[DFT-HSE06] Li2HgSiSTe3 (Cm): average volume per atom = 27.8 A^3/atom
[vdW-DF2] SnSc4Te7 (P-3m1): average volume per atom = 34.1 A^3/atom
[DFT-r2SCAN] TaNb2WC4 (R3m), R3m order with 10% unlike pairs: average volume per atom = 11.0 A^3/atom
[DFT-r2SCAN] TaMoCo (I4mm) (remark: doubtful): average volume per atom = 15.1 A^3/atom
[DFT (LDA)] ordered In0.5Al0.5P (P3m1): average volume per atom = 22.4 A^3/atom
[DFT-PBEsol] Cr3C2 (Cmcm): average volume per atom = 8.7 A^3/atom [measured: Cr3C2 (Pnma): volume = 9.02 Å³/atom (diffraction)]
[r²SCAN+rVV10] GaB5N4P2 (P-6m2): average volume per atom = 12.4 A^3/atom
[DFT-PBEsol] Os2PO5 (I4_1/amd), -2% uniaxial strain along [001]: average volume per atom = 11.4 A^3/atom
[DFT-r2SCAN] Y3Se2S2 (C2/m): average volume per atom = 26.8 A^3/atom
[rev-vdW-DF2] Bi3Se4 (R-3m): average volume per atom = 29.1 A^3/atom [measured: volume = 29.67 Å³/atom (diffraction)]
[mBEEF] B2 ScAs: average volume per atom = 19.2 A^3/atom [measured: ScAs (Fm-3m): volume = 20.39 Å³/atom (diffraction)]
[PET-OMat-S (machine-learned potential)] W4SO7 (R3): average volume per atom = 12.2 A^3/atom
[rigid-ion Morse (force field)] ilmenite NiTiO3, -1% uniaxial strain along [0001]: average volume per atom = 10.3 A^3/atom [measured: unstrained NiTiO3 (R-3): volume = 10.11 Å³/atom (diffraction)]
[DFT-r2SCAN] ScRhSnAl4 (P4/mmm): average volume per atom = 17.8 A^3/atom
[r²SCAN+D3(BJ)] C2N2 (Pbca), +2% biaxial strain in the (001) plane: average volume per atom = 16.2 A^3/atom
[DFT-r2SCAN] AgCdHgBSe4 (I-4), +1% uniaxial strain along [100]: average volume per atom = 24.1 A^3/atom
[MACE-MPA-0 (machine-learned potential)] Mg2SnHg2Se5 (R3m): average volume per atom = 23.8 A^3/atom
[DFT-PBEsol] ordered GaP0.5As0.5 (Cm), +3% biaxial strain in the (010) plane: average volume per atom = 22.3 A^3/atom
[SevenNet-0 (machine-learned potential)] pyrochlore Y2V2O7, +0.75% biaxial strain in the (111) plane: average volume per atom = 11.9 A^3/atom
[DFT-HSE06] MgCd2Te3 (Cm), Imm2 order: average volume per atom = 34.8 A^3/atom
[PET-OMat-S (machine-learned potential)] CeRu2As2 (I4/mmm): average volume per atom = 18.3 A^3/atom
[DFT-PBEsol] beta-W-type Nb3In, -2% biaxial strain in the (001) plane: average volume per atom = 17.8 A^3/atom [measured: unstrained Nb3In (Pm-3n): volume = 18.64 Å³/atom (diffraction)]
[PET-OMat-S (machine-learned potential)] Sc2Hf2Pd9Pt3 (C2/m): average volume per atom = 16.1 A^3/atom
[SevenNet-l3i5 (machine-learned potential)] Ag3CuSn2 (Amm2): average volume per atom = 19.4 A^3/atom
[rev-vdW-DF2] VSnTaS6 (Cm): average volume per atom = 20.0 A^3/atom
[DFT-r2SCAN] Na2MgZrSeS3 (C2/m), C2/m order with 44% unlike pairs: average volume per atom = 20.8 A^3/atom
[DFT-PBEsol] Mn4Co8SnPb3 (Pm-3m): average volume per atom = 13.4 A^3/atom
[SevenNet-l3i5 (machine-learned potential)] Mn2IrCo2PdGa2 (P-4m2), at 4 GPa: average volume per atom = 13.0 A^3/atom
[HSE12s] Sc4PdPt2Ga (R-3m): average volume per atom = 18.1 A^3/atom
[DFT-r2SCAN] YTa7O19 (P-6c2): average volume per atom = 12.3 A^3/atom
[HSE06+D3] SrSb4O6Br2 (I4/mmm), -1.5% biaxial strain in the (001) plane: average volume per atom = 17.8 A^3/atom
[DFT-r2SCAN] ZrCo5 (F-43m): average volume per atom = 12.6 A^3/atom